Simulation summary

According to PBEsol+DMFT at 600 K, triclinic MnNa3O5Zn in No. 1 (double counting: following, kelvin: 600) has a smaller of the magnetic-ion shares of the valence and conduction band edge states in DMFT, taken as 0 when no gap exists or a wide band sets it of 44 %. According to r²SCANh, Na4SnS4 in P-421c has a V/N of 23.6 Å³/atom. At the r²SCAN+D4 level, trigonal HfMoO7Te in No. 143 shows a theoretical minimum vertical gap of the isolated monolayer minus its band gap of 0.05 eV, a monolayer ionization potential of 7.64 eV, a work function difference ΔΦ between the two faces of a free-standing layer of 3.47 eV, a theoretical bandgap difference ΔE_g (isolated layer minus bulk crystal) of 0.20 eV and a net magnetic moment per unit area of a freestanding monolayer of 0 μB per nm². At the DFT-r2SCAN level, Co2N in Fd-3m shows a theoretical density of 7.91 g/cm^3, a ΔE vs. competing phases of 329 meV atom⁻¹, a cohesive energy E_c of 4.42 eV/atom and a Fermi-level density of states of 0.39 per eV per atom. Experiment gives Co2N (Pnnm) a density of 7.66 g/cm³ (X-ray density). At the DFT-HSE06 level, tetragonal AgInTe2 (silver indium ditelluride) in No. 122 shows a V/N of 34.2 Å³/atom. In experiments on AgInTe2 (I-42d), the volume is 33.02 Å³/atom (diffraction). According to DFT-PBE, monoclinic BeSO4 (anhydrous beryllium sulfate) in No. 7 has a theoretical density of 2.37 g/cm^3, a ΔE vs. competing phases of -186 meV atom⁻¹ and a cohesive energy E_c of 5.02 eV/atom. In experiments on BeSO4 (tetragonal, I-4), the density is 2.443 g/cm³ (298 K). According to DFT-r2SCAN, orthorhombic calcium zirconium trioxide in No. 62 has a B_0 of 163 GPa. Experimentally, it has a bulk modulus of 154 GPa (GdFeO3-type perovskite, isothermal, from high-pressure compression). According to DFT-r2SCAN, orthorhombic B5OsScW3 in No. 63 (spin-unpolarized) has a theoretical density of 13.31 g/cm^3, a cohesive energy E_c of 7.16 eV/atom and a Fermi-level density of states of 0.41 per eV per atom. According to r²SCAN+U, rhombohedral MnO3Tc in No. 155 has a theoretical density of 5.93 g/cm^3 and a ΔE vs. competing phases of 28 meV atom⁻¹. At the r²SCAN+U level, cubic F7Mo2Na in No. 225 shows a largest atom-resolved magnetic moment of 1.73 μB, a μ_0M of 0.00 T and an energy gain of the FM state over the most stable alternative spin configuration of -96 meV per magnetic atom. According to a study of an altermagnet's splitting in HSE06 (with r²SCAN+U's k-mesh correction), orthorhombic CrO3Sb in No. 62 (remark: from a coarse k-mesh) has an average altermagnetic spin splitting (HSE06) of 0.043 eV. According to r²SCAN+U+rVV10, tetragonal AgCl6FeRb2 in No. 139 has a theoretical density of 3.56 g/cm^3 and a ΔE vs. competing phases of -23 meV atom⁻¹. According to DFT-r2SCAN, orthorhombic BaGe2 (barium digermanide) in No. 74 has a theoretical density of 5.51 g/cm^3, a cohesive energy E_c of 3.82 eV/atom and a Fermi-level density of states of 0.431 per eV per atom. In experiments on BaGe2 (orthorhombic BaSi2 type, Pnma), the density is 5.14 g/cm³. At the DFT-HSE06 level, monoclinic BeS2Zn in No. 8 shows a theoretical VBM–CBM gap of 4.61 eV. At the DFT-PBEsol level, tetragonal As2Fe4Zr in No. 136 shows a magnetic moment per atom of 0.81 μB per atom. According to PBE against the same mixture, cubic MnNiSn in No. 216 (compare: mixture) has a formation energy from competing phases (GGA-PBE) of 59 meV atom⁻¹. At the DFT-HSE06 level, rhombohedral SrGeF6 (strontium hexafluorogermanate) in No. 166 shows a theoretical minimum vertical gap between the valence and conduction bands of 8.33 eV and a theoretical density of 4.47 g/cm^3. According to DFT-r2SCAN, orthorhombic BBa2InSe5 in No. 25 has a theoretical density of 4.79 g/cm^3, a ΔE vs. competing phases of 90 meV atom⁻¹ and a cohesive energy E_c of 4.10 eV/atom. At the DFT-r2SCAN level, tetragonal BaNaO6Os2 in No. 123 shows an E_f of -1.63 eV/atom. At the DFT-PBE level, hexagonal B4Os5Zn in No. 187 shows a theoretical density of 15.60 g/cm^3 and a Fermi-level density of states of 0.38 per eV per atom. At the r²SCAN+rVV10 level, rhombohedral La2N6ReTa in No. 146 shows a magnetic moment per atom of 0.00 μB per atom. According to DFT-r2SCAN, τ-B6Co20Ti3 has an E_f of -0.27 eV/atom. At the DFT-r2SCAN level, Li2MnTeSe in I212121 shows an E_f of -1.05 eV/atom. According to DFT-r2SCAN, orthorhombic B2C3Lu3 in No. 63 has an E_f of -0.64 eV/atom. At the r²SCAN+rVV10 level, cubic BaFeO3 in Pm-3m shows an E_f of -2.28 eV/atom. According to DFT-r2SCAN, PtSiSb in P213 has a theoretical density of 9.70 g/cm^3, a ΔE vs. competing phases of 134 meV atom⁻¹, a cohesive energy E_c of 4.68 eV/atom and a Fermi-level density of states of 0.52 per eV per atom. At the DFT-r2SCAN level, tetragonal AlGdSi in No. 109 shows a magnetic moment per atom of 0.00 μB per atom. At the DFT-r2SCAN level, hexagonal Al2FeHf6 in No. 189 shows an E_f of -0.26 eV/atom. According to r²SCAN+rVV10, B14Se5 in Cm has an E_f of -0.17 eV/atom. According to r²SCANh, monoclinic HfO8WY2 in No. 5 has an E_f of -3.42 eV/atom. According to DFT-r2SCAN, orthorhombic CoO4Pd in No. 43 has a magnetic moment per atom of 0.17 μB per atom. According to DFT-r2SCAN, Th2Zn17-type Fe17Y2 has a largest atom-resolved magnetic moment of 2.91 μB, a μ_0M of 1.92 T, a spin polarization ratio at the Fermi energy (absolute value) of 47 % and an energy gain of the FM state over the most stable alternative spin configuration of 151 meV per magnetic atom. Experimentally, it has an ordered moment of 1.94 μB (for Fe, 10 K, neutron powder diffraction) and a saturation moment per atom of 1.737 μB (10 K, neutron powder diffraction).